At the PBE level, 3C-SiC (F-43m) (+4.5% shear strain between [001] and [110]) (remark: without LO-TO splitting) shows a top zone-centre optical mode of 801 cm^-1. As measured, unstrained SiC (3C (zinc blende), F-43m) has a highest zone-centre phonon of 797.5 cm⁻¹ (292 K, FTIR reflectance).

At the r2SCAN level, KFeW2O8 (P-3m1) shows a calculated band gap on the k-point mesh, which may exceed the true gap (0 if below 0.1 eV) of 2.16 eV.

According to HSE06, MnNiCl$_4$ (Cmmm) (applied [001]–[010] shear of +2.25%) has a maximum local spin moment of 4.528 Bohr magnetons.

According to PET-OMat-S (machine-learned potential), Al2AsSb (R3m) has a lowest optical-branch frequency at the BZ center (negative for an imaginary mode) of 58.85 cm^-1.

At the PBE level, Cd$_3$S$_2$Se (I-4m2) shows a calculated E$_{gap}$ of 0.74 eV.

At the PBEsol level, HfZrO4 (Pc) shows a hole eff. mass (directional harmonic avg.) of 1.931 m0.

According to PBE+U, EuAuIn$_4$Ga (Pnma) has a net magnetization of 1.02 μB/atom.

At the LDA level, cubic perovskite RbMgF$_3$ (Pm-3m) shows a K$_0$ of 89 GPa.

At the rev-vdW-DF2 level, BaPbPI (Pmm2) shows an average volume per atom of 48.8 Å³/atom.

According to PBE, Ge$_2$N$_2$O (Cmc2$_1$) (+2% equibiaxial strain in (100)) (remark: doubtful) has a hole eff. mass (directional harmonic avg.) of 1.753 m0 and a strain energy per atom of 6.684 meV per atom.

According to SCAN, PbSnSeTe (P4/mmm) (-3% equibiaxial strain in (001)) has an average volume per atom of 29.1 Å³/atom.

At the PET-OMat-S (machine-learned potential) level, VAl$_3$O$_6$ (R3) shows an average volume per atom of 9.3 Å³/atom.

According to PBEsol, SrCaNb$_2$O$_6$ (Fm-3m) has a formation energy of -2.87 eV/atom.

According to MACE-MPA-0 (machine-learned potential), SrCaO$_2$ (P-6m2) has a K$_0$ of 95 GPa.

At the PET-OMat-S (machine-learned potential) level, Sn$_2$GeSi (P-4m2) (-1% equibiaxial strain in (001)) shows an average volume per atom of 28.7 Å³/atom.

At the PBEsol level, Ga$_3$AlSbPAs$_2$ (Pm) (+1.5% equibiaxial strain in (001)) shows an a of 5.793 Å, a unit-cell edge length b of 4.110 Å, a c-axis lattice parameter of 8.040 Å, a volumetric mass density of 4.674 g/cm^3, a mean nearest-neighbour distance of 2.450 Å and a minimum distance from Al to its nearest neighbors of 2.404 Å.

According to HSE06, a 2D sheet of Ti$_4$Se$_4$TeS$_3$ has a calculated direct gap E$_g$,dir of 0.170 eV.

According to LDA, Mn$_2$CoNiGe$_2$ (P-6m2) has a net magnetization of 0.84 μB/atom.

At the PET-OMAD-S+D3(BJ) (machine-learned potential) level, CsNaPdI$_2$Br$_4$ (I-4m2) shows an average volume per atom of 30.3 Å³/atom.

At the PBEsol level, PtNiGe$_2$ (Pmn2$_1$) (-1% equibiaxial strain in (001)) shows an average volume per atom of 14.7 Å³/atom.

At the SCAN level, HfMoN$_2$ (P-3m1) (remark: doubtful) shows a mean carrier speed at the Fermi energy of 3.570 10⁵ m/s.

According to EAM (force field), L12 AuCu3 (Pm-3m) has an average volume per atom of 13.0 Å³/atom. In experiments on AuCu3 (Pm-3m), the volume is 13.08 Å³/atom (diffraction).

According to PET-MAD-S 1.6 (machine-learned potential), WMo$_2$N$_3$ (C2/m) has a G$_{VRH}$ of 174.4 GPa and an E$_{VRH}$ of 440.8 GPa.

At the r2SCAN+rVV10 level, Ga$_2$PAs (R3m) shows a calculated direct gap E$_g$,dir of 1.422 eV. Measurements on GaP0.5As0.5 (alloy, F-43m) find a smallest direct gap of 2.04 eV (polycrystal, 1e+17 carriers per cm³, 300 K, electroreflectance).

According to PBE, RuCoSnAl (P4mm) (on the lattice of RuCoGaAl) has a near-Fermi-level density of states (DOS, window half-width ≈ 0.2 eV) of 0.389 states/eV per atom, a mean carrier speed at the Fermi energy of 3.645 10⁵ m/s, a spin polarization near E$_F$ of -4.96 % and a maximum local spin moment of 0.251 Bohr magnetons.

According to PET-OMAD-S+D3(BJ) (machine-learned potential), MgZnSi$_2$N$_4$ (P2$_1$) (+0.8% uniaxial strain parallel to [100]) has a strain energy per atom of 0.576 meV per atom and an applied uniaxial stress (σ > 0 for tension) of 2.252 GPa.

At the PBE level, MnAg (Pm-3m) (in the unit cell of CdAg) shows a near-Fermi-level density of states (DOS, window half-width ≈ 0.2 eV) of 0.593 states/eV per atom, a mean carrier speed at the Fermi energy of 6.656 10⁵ m/s, a spin polarization near E$_F$ of -41.79 % and a maximum local spin moment of 4.270 Bohr magnetons.

At the PBE level, Ho3Cr3B7P (Pmm2) (remark: 4f levels left out) shows a calculated band gap on the k-point mesh, which may exceed the true gap (0 if below 0.1 eV) of 0.00 eV.

At the EAM (force field) level, W$_4$Mo$_3$ (C2/m) (remark: without LO-TO splitting) shows a top zone-centre optical mode of 253 cm^-1.

At the EAM (force field) level, Cu shows a ΔE (vs. I4/mmm phase) of -28.36 meV per atom.

According to HSE06, In$_2$SeS (P-6m2) (+1% equibiaxial strain in (0001)) has a calculated direct gap E$_g$,dir of 1.159 eV.

According to r2SCAN, BaSrTi$_2$O$_6$ (P4/mmm) has an a of 3.956 Å, a c-axis lattice parameter of 7.909 Å, a volumetric mass density of 5.589 g/cm^3, a mean nearest-neighbour distance of 2.130 Å, a minimum distance from O to its nearest neighbors of 1.940 Å and a longest O bond length in the first coordination shell of 2.015 Å.